Computed values

With DFT-r2SCAN, we obtain for orthorhombic Rh₂GeAs (Pmn2₁) a formation energy from the elements of -0.59 eV/atom. With r²SCAN+rVV10, we obtain for triclinic AgC₂N₂H₄S (P-1) a n(H 1s) per atom summed over filled states of 0.6, a centroid of the occupied H 1s PDOS (E_VBM = 0) of -6.50 eV, a n(S 3p) per atom summed over filled states of 4.3 and a centroid of the occupied S 3p PDOS (E_VBM = 0) of -3.13 eV. With DFT-r2SCAN, we obtain for AuInSnS3 (Cmcm) a K/μ of 2.03, a longitudinal elastic wave velocity (v_l) of 3.60 km/s, a shear-wave speed c_s of 1.96 km/s, a Debye velocity of 2.19 km/s, a T_Debye of 228 K and a minimum lattice thermal conductivity κ_min of 0.51 W m-1 K-1. Calculations on hexagonal Ni₂TaAl (P6₃/mmc) with DFT-r2SCAN (remark: metallic, and in good metals electrons carry most of the heat) yield a K/μ of 1.97, a longitudinal elastic wave velocity (v_l) of 5.86 km/s, a shear-wave speed c_s of 3.22 km/s, a Debye velocity of 3.59 km/s, a T_Debye of 452 K and a minimum lattice thermal conductivity κ_min of 1.2 W m-1 K-1. In the lab, Ni2TaAl (Fm-3m) shows a Debye temperature of 299 K (calorimetric, low-temperature specific heat). Calculations on the 99Ru Mössbauer effect in hexagonal Sc₂Ni₃Ru (P6₃/mmc) with DFT-r2SCAN yield a chemical isomer shift of Ru relative to ruthenium metal of 0.13 mm/s, a nuclear quadrupole coupling constant of ruthenium of -0.17 mm/s, an EFG V_zz (Ru) of -2.23 ×10²¹ V/m² and an asymmetry parameter of the electric field gradient at Ru of 0.00. Calculations on orthorhombic Au₂SiTe₃ (Imm2) with r²SCAN+rVV10 yield a shear modulus μ of 17.5 GPa, an elastic modulus (E) of 48.0 GPa, a Poisson's coefficient ν of 0.37, a density of 7.65 g/cc, a bulk modulus of elasticity of 60.0 GPa and an elastic anisotropy index Aᵁ of 1.1. Calculations on tetragonal CaLa₄S₅ (I4/m) with r²SCAN+rVV10 yield a maximum ρλ over the transport axes of 20.4 ×10⁻¹⁶ Ω m². Calculations on Ba2RhAgGa (P4/nmm) with DFT-r2SCAN yield an imaginary dielectric function ε_2 (interband only) at 0.5 eV of 43, an imaginary dielectric function ε_2 (interband only) at 0.75 eV of 35, an imaginary dielectric function ε_2 (interband only) at 1 eV of 29, an imaginary dielectric function ε_2 (interband only) at 1.25 eV of 23, an imaginary dielectric function ε_2 (interband only) at 1.5 eV of 14 and an imaginary dielectric function ε_2 (interband only) at 2 eV of 8.8.